Computed values

Rb3KZn2Ge2 in Pm, no. 6; HSE06; computed maximum gap around the Fermi energy: 0.785 eV; computed HOMO-LUMO energy gap ΔEHL: 0.785 eV
Sn3GeSi2 in I-4m2, no. 119; HISS (remark: doubtful: the k-mesh, or the interpolation on it, may be too coarse); computed maximum gap around the Fermi energy: 1.197 eV; computed HOMO-LUMO energy gap ΔEHL: 1.197 eV
Ag2Al2S3Se in C2, no. 5, Cd(Ag), site fraction 1/8; r2SCAN; computed maximum gap around the Fermi energy: 1.911 eV; computed HOMO-LUMO energy gap ΔEHL: 0.000 eV
V2O5 in P-1, no. 2; HSE06; computed maximum gap around the Fermi energy: 3.232 eV; computed HOMO-LUMO energy gap ΔEHL: 3.232 eV; vs lab value: V2O5 (orthorhombic layered (Pmmn)): optical gap = 2.3 eV (single crystal, 300 K, transmission EELS)
Ba2LaRuO6 in P-1, no. 2, La(Ba)[0], 30-atom simulation cell; HSE06 (remark: not the ground state; doubtful); computed maximum gap around the Fermi energy: 0.928 eV
Cd3HgZn3Te7 in Cm, Mn substituting for Zn (site 2 of 3), 1 in 9; DD-RSH-CAM; computed maximum gap around the Fermi energy: 1.496 eV; computed HOMO-LUMO energy gap ΔEHL: 1.496 eV; total spin magnetic moment of the cell: 5 μB; maximum spin magnetic moment on a single atom: 4.620 μB
RbLuO2 in P63/mmc, no. 194, V(Lu)[0], 32-atom simulation cell; TASK; computed maximum gap around the Fermi energy: 5.179 eV; computed HOMO-LUMO energy gap ΔEHL: 0.000 eV
La2ScAlO6 in P21/c, no. 14, Hg(Al), site fraction 1/4; HSE06; computed maximum gap around the Fermi energy: 3.612 eV; computed HOMO-LUMO energy gap ΔEHL: 1.040 eV; total spin magnetic moment of the cell: 1 μB; maximum spin magnetic moment on a single atom: 0.294 μB
BeCdZnTe3 in P3m1, no. 156, Te(Cd)[0], 24-atom simulation cell; vdW-DF3-opt2; computed maximum gap around the Fermi energy: 0.552 eV; computed HOMO-LUMO energy gap ΔEHL: 0.552 eV
PbCd5S3Te3 in Cm, no. 8, Pb(Cd)[0] (site 4 of 5), 36-atom simulation cell; PBEsol; computed maximum gap around the Fermi energy: 1.019 eV; computed HOMO-LUMO energy gap ΔEHL: 1.019 eV
Cs3RbCu2As2 in Pm, no. 6; r²SCAN0; computed maximum gap around the Fermi energy: 2.421 eV; computed HOMO-LUMO energy gap ΔEHL: 2.421 eV
Ta2SnO6 in C2/c, Fe substituting for Sn, 1 in 4; HISS; computed maximum gap around the Fermi energy: 3.516 eV; computed HOMO-LUMO energy gap ΔEHL: 3.516 eV; total spin magnetic moment of the cell: 4 μB; maximum spin magnetic moment on a single atom: 3.516 μB
GaSi3C3N in Pm; LDA; computed maximum gap around the Fermi energy: 2.543 eV; computed HOMO-LUMO energy gap ΔEHL: 2.543 eV
RbSnCl3 in R-3; r2SCAN; computed maximum gap around the Fermi energy: 4.137 eV; computed HOMO-LUMO energy gap ΔEHL: 4.137 eV
NaNiAsO4 in R-3, no. 148, Mo(As), site fraction 1/6; BLYP; computed maximum gap around the Fermi energy: 0.645 eV; computed HOMO-LUMO energy gap ΔEHL: 0.058 eV
SrY2O4 in I41/amd, no. 141, Na(Sr), site fraction 1/4; HSE06; computed maximum gap around the Fermi energy: 5.111 eV; computed HOMO-LUMO energy gap ΔEHL: 0.000 eV; total spin magnetic moment of the cell: 1 μB; maximum spin magnetic moment on a single atom: 0.143 μB; vs lab value: undoped SrY2O4 (Pnma): band gap = 6.1 eV (vacuum-ultraviolet reflectance)